Computed values

Formula & Space group & Case & Method & Remark & Result & lab value \\
\hline
tetragonal HfMn2P2 & I4/mmm & - & PBEsol+SOC & - & DOS within ~0.2 eV of EF 0.691 states/eV per atom & - \\
La3B2N4 & - & (100) film, about 7 Å thick, with Ce for the outermost La & PBEsol+D3(BJ) & - & magnetization M 0.02 μB/atom & - \\
Cs3Rb3Bi2 & P3m1 & (11-20) surface, 12.9 Å film & hybrid DFT (HSE06) & doubtful: it includes the strain energy of another functional's geometry & surface formation energy 0.18 J/m² & - \\
rhombohedral InS & R-3m & - & rev-vdW-DF2 & - & computed band-gap energy 0.59 eV & InS (Pnnm): band gap 1.9 eV (single crystal, 300 K, optical measurements) \\
tetragonal RaBe2P2 & I4/mmm & - & hybrid DFT (HSE06) & - & computed lowest direct bandgap 1.138 eV; directional harmonic mean hole mass ⟨1/mh*⟩⁻¹ 0.263 m₀ & - \\
tetragonal K2NaCdF6 & I4/m & neutral F vacancy (VF) (2-fold site), 30-atom supercell, referenced to the pure elements & DFT (r2SCAN) & - & formation enthalpy 0.84 eV & - \\
tetragonal PdS & P42/mmc & (1 0 1)-oriented surface, film thickness 12.1 Å & DFT (r2SCAN) & - & conduction band minimum below the vacuum level 5.42 eV & - \\
monoclinic Au7Al5 & C2/m & Ag atom occupying an Au lattice site (AgAu) (next to 4 Al and 9 Au), 1 of 21 replaced & MS-B86bl & - & DOS within ~0.4 eV of EF 0.268 states/eV per atom & - \\
rhombohedral Ca2BiS & R-3m & (11-20)-oriented surface, film thickness 6.0 Å & DFT (PBEsol) & doubtful & DOS within ~0.2 eV of EF 0.565 states/eV per atom & - \\
tetragonal WCr4 & I4/m & neutral W antisite on the Cr site (WCr), 25-atom host supercell, W-rich regime & SCAN & doubtful: it includes the strain energy of another functional's geometry & formation enthalpy 0.18 eV & - \\
tetragonal ScCo2In & P4/mmm & neutral Sc vacancy (VSc), 32-atom supercell, referenced to the pure elements & DFT (r2SCAN) & - & formation enthalpy 4.11 eV & - \\
ZrNi6Si4 & P-6m2 & - & DFT (LDA) & - & DOS within ~0.4 eV of EF 0.509 states/eV per atom & - \\
cubic Ti4As3 & I-43d & neutral Ti vacancy (VTi), 28-atom host supercell, As-rich regime & PET-OMat-S (machine-learned potential) & - & formation enthalpy -0.34 eV & - \\
Pt2Au2Cu3 & P-1 & (100) surface, 8.1 Å film & vdW-DF3-opt1 & - & DOS within ~0.2 eV of EF 0.554 states/eV per atom & - \\
tetragonal Sc3CoIn2 & P4/mmm & (1 1 0)-oriented surface, film thickness 9.0 Å & r2SCAN+rVV10 & - & magnetization M 0.01 μB/atom & - \\
ScTe & P63/mmc & - & OFR2 & - & DOS within ~0.4 eV of EF 0.686 states/eV per atom & - \\
hexagonal LiNbO2 & P63/mmc & Sc atom occupying a Nb lattice site (ScNb), 1 of 8 replaced & PET-OMat-S (machine-learned potential) & - & substitution energy -1.06 eV & - \\
tetragonal Y5RuAg4 & P4/mmm & - & HSE12s & - & DOS within ~0.2 eV of EF 0.521 states/eV per atom & - \\
Sn2Ge6Se7Te & Cm & Al substituting for Ge (site 1 of 5), 1 in 12 & rVV10 & - & substitution energy -0.06 eV & - \\
Fe6SiGe2 & P-62m & - & SevenNet-0 (machine-learned potential) & - & lowest optical phonon frequency at Γ (imaginary shown as negative) 81.84 cm^-1 & - \\
rhombohedral Fe8Al3 & R-3m & (10-11)-oriented surface, film thickness 6.9 Å & DFT (r2SCAN) & doubtful: it includes the strain energy of another functional's geometry & surface formation energy 2.33 J/m² & - \\
monoclinic Hf2Zr4TiN7 & Cm & neutral N vacancy (VN) (site 4 of 7), 42-atom supercell, referenced to the pure elements & DFT (r2SCAN) & - & formation enthalpy 3.19 eV & - \\
delafossite YCuO2 & R-3m & Li atom occupying a Cu lattice site (LiCu), 1 of 13 replaced & vdW-DF3-opt1 & - & computed widest DOS gap near the Fermi level EF 2.756 eV; computed HOMO-LUMO gap 2.756 eV & undoped YCuO2 (phase not stated): optical gap 3.5 eV \\
triclinic La6As3TeSe2 & P-1 & S atom occupying a Se lattice site (SSe), 1 of 6 replaced & DFT (r2SCAN) & - & substitution energy -0.15 eV & - \\
Pd8Al2Sb & C2/m & - & SevenNet-l3i5 (machine-learned potential) & - & average volume per atom 15.7 Å³ per atom & - \\
NiPo & P63/mmc & (10-10) surface, 3.6 Å film & v2-sregTM & - & work function 4.11 eV & - \\
orthorhombic InBi & Pmmn & (0 1 0)-oriented surface, film thickness 14.1 Å & DFT (PBEsol) & - & avg. NN distance rNN 3.098 angstrom; distance between the top and bottom atomic planes of the slab 11.14 angstrom; minimum nearest-neighbour distance 3.093 angstrom & - \\
rhombohedral Ti2PbN & R-3m & - & HISS & - & DOS within ~0.4 eV of EF 0.419 states/eV per atom & - \\
monoclinic InGaSe3 & C2/m & 2D sheet, 1 ML & HSE03 & - & computed band-gap energy 1.97 eV & - \\
tetragonal RuRhPt6 & P4/mmm & neutral C interstitial (C_i), 32-atom host supercell & hybrid DFT (HSE06) & - & DOS within ~0.4 eV of EF 0.973 states/eV per atom & - \\
triclinic MgPb5S2Se4 & P-1 & neutral Pb vacancy (VPb) (next to 6 Se), 36-atom supercell, referenced to the pure elements & DFT (PBEsol) & doubtful & formation enthalpy 1.89 eV & - \\
monoclinic TiNiSi4 & C2/m & neutral Si vacancy (VSi) (next to 4 Ni and 6 Si), 36-atom host supercell & hybrid DFT (HSE06) & - & DOS within ~0.4 eV of EF 0.258 states/eV per atom & - \\